Simulation summary

Within r²SCAN+rVV10, cubic tantalum ditelluride in Pa3̄ is found to have a cell volume per atom of 26.6 A^3/atom. Experimentally, TaTe2 (C2/m) has a volume of 26.32 Å³/atom (diffraction).